{"compound": "zincblende BeSe", "space_group": "F-43m", "system": "+1% strain applied along the [110] axis", "method": "DFT-PBEsol", "remark": "without LO-TO splitting", "top optical phonon [cm⁻¹]": 508, "expt.": "BeSe (F-43m): highest zone-centre phonon 501 cm⁻¹ (film, Raman scattering)"}
{"compound": "LiNbO3", "space_group": "C2/m", "method": "DFT-PBEsol", "remark": "without LO-TO splitting", "top optical phonon [cm⁻¹]": 750, "expt.": "LiNbO3 (R-3): highest zone-centre phonon 738 cm⁻¹ (powder, Raman scattering)"}
{"compound": "alpha-Sn", "method": "DFT-PBE", "remark": "without LO-TO splitting", "top optical phonon [cm⁻¹]": 176, "expt.": "Sn (diamond cubic (alpha-Sn), Fd-3m): highest zone-centre phonon 198 cm⁻¹ (film, 300 K, Raman spectroscopy)"}
{"compound": "tetragonal Al2MoO6 (aluminum molybdenum oxide)", "space_group": "P42/mnm", "method": "DFT-r2SCAN", "remark": "without LO-TO splitting", "top optical phonon [cm⁻¹]": 873}
{"compound": "YAg2", "space_group": "I4/mmm", "method": "DFT-PBE", "remark": "without LO-TO splitting", "top optical phonon [cm⁻¹]": 164}
{"compound": "2H-CuScO2", "space_group": "P63/mmc", "method": "DFT-PBEsol", "remark": "without LO-TO splitting", "top optical phonon [cm⁻¹]": 740}
{"compound": "tetragonal LuNbO4 (lutetium niobium oxide)", "space_group": "P-4m2", "method": "DFT-PBE", "remark": "without LO-TO splitting", "top optical phonon [cm⁻¹]": 621}
{"compound": "trigonal ordered Sn0.5Ge0.25Si0.25", "space_group": "P3m1", "system": "at 1.5 gigapascals", "method": "PET-OMat-S (machine-learned potential)", "remark": "without LO-TO splitting", "top optical phonon [cm⁻¹]": 331}